Simulation summary

## monoclinic Sn$_{3}$Si$_{5}$GeC$_{3}$ in Cm
DFT-PBEsol results
remark: without LO-TO splitting
ω$_{max}$(Γ): 710 1/cm

## monoclinic Pb$_{2}$SiGe$_{3}$ in Cm, with the lattice vectors of Sn$_{2}$SiGe$_{3}$
DFT-PBEsol results
remark: without LO-TO splitting
ω$_{max}$(Γ): 391 1/cm

## orthorhombic Mg$_{5}$S$_{3}$SeTe in Imm2
PET-MAD-S 1.6 (machine-learned potential) results
remark: without LO-TO splitting
ω$_{max}$(Γ): 384 1/cm

## ScSnIO6 in P312
DFT (r2SCAN) results
remark: without LO-TO splitting
ω$_{max}$(Γ): 649 1/cm

## orthorhombic RuPdSi$_{2}$ in Pmc2$_{1}$
PET-OMat-S (machine-learned potential) results
remark: without LO-TO splitting
ω$_{max}$(Γ): 420 1/cm

## orthorhombic CuVO$_{3}$ in Cmcm
DFT (r2SCAN) results
remark: without LO-TO splitting
ω$_{max}$(Γ): 990 1/cm

## monoclinic RbCu$_{3}$S$_{2}$ in C2/m
hybrid DFT (HSE06) results
remark: without LO-TO splitting
ω$_{max}$(Γ): 315 1/cm

## orthorhombic niobium metal in Fddd, ε$_{biax}$ = +1.5% in the (010) plane
optB88-vdW results
remark: without LO-TO splitting
ω$_{max}$(Γ): 213 1/cm

## tetragonal TiPt$_{4}$Al$_{3}$ in P4/mmm
DFT-PBEsol results
remark: without LO-TO splitting
ω$_{max}$(Γ): 382 1/cm

## Ga5AsSb4 in Cm
DFT (r2SCAN) results
remark: without LO-TO splitting
ω$_{max}$(Γ): 246 1/cm

## orthorhombic sulfur(IV) oxide in P2$_{1}$2$_{1}$2$_{1}$, external pressure of 4 GPa
rVV10 results
remark: without LO-TO splitting
ω$_{max}$(Γ): 1227 1/cm
experiment: SO2 (Aea2) at ambient pressure: highest zone-centre phonon = 1322 cm⁻¹ (infrared absorption)

## CaC2-type barium dioxide
DFT-PBEsol results
remark: without LO-TO splitting
ω$_{max}$(Γ): 919 1/cm
experiment: highest zone-centre phonon = 843 cm⁻¹ (powder, Raman)

## SrThBr6 in R-3
hybrid DFT (HSE06) results
remark: without LO-TO splitting
ω$_{max}$(Γ): 188 1/cm

## hexagonal HfCuGe in P6$_{3}$/mmc
DFT-PBEsol results
remark: without LO-TO splitting
ω$_{max}$(Γ): 283 1/cm

## hexagonal WZrMo$_{2}$S$_{8}$ in P$\bar{6}$m2
r2SCAN+D3(BJ) results
remark: without LO-TO splitting
ω$_{max}$(Γ): 456 1/cm

## monoclinic Mg$_{5}$AsP$_{7}$ in Cm
DFT-PBEsol results
remark: without LO-TO splitting
ω$_{max}$(Γ): 496 1/cm